First-principles data

MgMoN$_2$ (space group P6$_3$/mmc) (uniaxial strain ∥ [11$\bar{2}$0]: +1.6%) was studied in r2SCAN meta-GGA, where its mean atomic volume equals 9.7 Å3/atom. Experiment gives unstrained MgMoN2 (P63/mmc) a volume of 9.68 Å³/atom (298 K, diffraction).
ordered Rb$_{0.5}$K$_{0.5}$HCl$_2$ (space group I422) was studied in DFT-LDA, where its mean atomic volume equals 22.6 Å3/atom.
Within SevenNet-0 (machine-learned potential), chalcopyrite zinc silicon arsenide is found to have a mean atomic volume of 22.5 Å3/atom.
V3PtN (space group Pm-3m) was studied in HSE12s, where its mean atomic volume equals 11.6 Å3/atom.
Within PBEsol+D3(BJ), AgSn$_2$ (space group Fm$\bar{3}$m) is found to have a mean atomic volume of 23.8 Å3/atom.
InGaAsP (space group I212121) was studied in MS1, where its mean atomic volume equals 24.3 Å3/atom.
IrSnSe4 (space group C2/m) (-1.6% biaxial strain in the (100) plane) was studied in rVV10, where its mean atomic volume equals 23.9 Å3/atom.
Within DFT (PBEsol), NaO2Cl (space group C2/c) (-0.5% uniaxial strain along [001]) is found to have a mean atomic volume of 15.0 Å3/atom.
Within r2SCAN+D3(BJ)-ATM, Ba3SrN4Cl2 (space group P1) is found to have a mean atomic volume of 22.4 Å3/atom.
ordered Hf$_{0.2}$Zr$_{0.8}$S$_{0.6}$Se$_{1.4}$ (space group P3m1) was studied in r2SCAN+rVV10, where its mean atomic volume equals 24.7 Å3/atom.
In$_2$BP$_3$ (space group I$\bar{4}$m2) (uniaxial strain ∥ [001]: -1.5%) was studied in DFT (PBEsol), where its mean atomic volume equals 20.0 Å3/atom.
Y$_4$PdZn$_2$Al (space group R$\bar{3}$m) was studied in DFT (PBEsol), where its mean atomic volume equals 21.7 Å3/atom.
Within DFT-LDA, Zn$_3$SnTe$_4$ (space group I$\bar{4}$2m) is found to have a mean atomic volume of 30.2 Å3/atom.
Within PET-OMat-S (machine-learned potential), Pb$_3$Sn$_3$S$_4$Se$_2$ (space group P3m1) (uniaxial strain ∥ [0001]: +2%) is found to have a mean atomic volume of 27.2 Å3/atom.
pyrite-type magnesium peroxide (-3% biaxial strain parallel to (001)) was studied in optB88-vdW, where its mean atomic volume equals 9.2 Å3/atom.
manganese aluminum germanide (MnAlGe) (space group I4mm) was studied in HISS, where its mean atomic volume equals 12.4 Å3/atom. Experiment gives MnAlGe (P4/nmm) a volume of 15.15 Å³/atom (diffraction).
lithium hexafluorogermanate (Li$_2$GeF$_6$) (space group P$\bar{3}$1m) was studied in DFT (PBEsol), where its mean atomic volume equals 9.8 Å3/atom. As measured, Li2GeF6 (P321) has a volume of 10.48 Å³/atom (diffraction).
Within DFT (PBEsol), Cs$_2$TlCl$_3$ (space group Immm) is found to have a mean atomic volume of 37.6 Å3/atom.
wurtzite gallium nitride (space group P6$_3$mc) (uniaxial strain ∥ [1$\bar{1}$00]: +2.4%) was studied in PET-OMat-S (machine-learned potential), where its mean atomic volume equals 11.9 Å3/atom. As measured, unstrained GaN (P63mc) has a volume of 11.52 Å³/atom (diffraction).
ordered Al$_{0.25}$Sc$_{0.25}$In$_{0.5}$N (space group P2/m) was studied in PET-OMAD-S (machine-learned potential), where its mean atomic volume equals 11.2 Å3/atom.
RhCu$_2$Al$_2$ (space group Cm) was studied in r2SCAN+rVV10+SOC, where its mean atomic volume equals 12.9 Å3/atom.
Within SOGGA, AgPSe (space group Pnma) is found to have a mean atomic volume of 21.6 Å3/atom.
Within DFT (PBEsol), AlIn2P3 (space group P6322) is found to have a mean atomic volume of 19.2 Å3/atom.
Within r2SCAN meta-GGA, Cu$_2$GaAl$_2$ (space group P$\bar{3}$m1) is found to have a mean atomic volume of 14.6 Å3/atom.
Within r2SCAN meta-GGA, monoclinic BaSnBiTaO6 (space group #8) is found to have a mean atomic volume of 16.2 Å3/atom.
Within HSE06 hybrid DFT, Au$_2$HgSiS$_4$ (space group I$\bar{4}$2m) is found to have a mean atomic volume of 22.1 Å3/atom.
Within r2SCAN meta-GGA, Ag$_4$TiTe$_4$ (space group I$\bar{4}$2m) (-1.5% biaxial strain parallel to (110)) is found to have a mean atomic volume of 29.0 Å3/atom.
Within r2SCAN meta-GGA, BaCa$_2$SeO$_6$ (space group R$\bar{3}$) is found to have a mean atomic volume of 14.2 Å3/atom.
cubic ZrO2 (space group Fm-3m) was studied in HISS, where its mean atomic volume equals 10.8 Å3/atom. In the lab, ZrO2 (Fm-3m) shows a volume of 10.99 Å³/atom (diffraction).
Within rVV10, ordered NbOI$_{0.5}$Br$_{1.5}$ (space group P1) (uniaxial strain ∥ [010]: +3%) is found to have a mean atomic volume of 24.6 Å3/atom.
Within r2SCAN+rVV10, WSTe (space group Cm) is found to have a mean atomic volume of 21.7 Å3/atom.
Within DFT-LDA, ordered In$_{0.2}$Al$_{0.8}$P$_{0.6}$As$_{0.4}$ (space group R3m) (at 3 GPa) is found to have a mean atomic volume of 21.1 Å3/atom.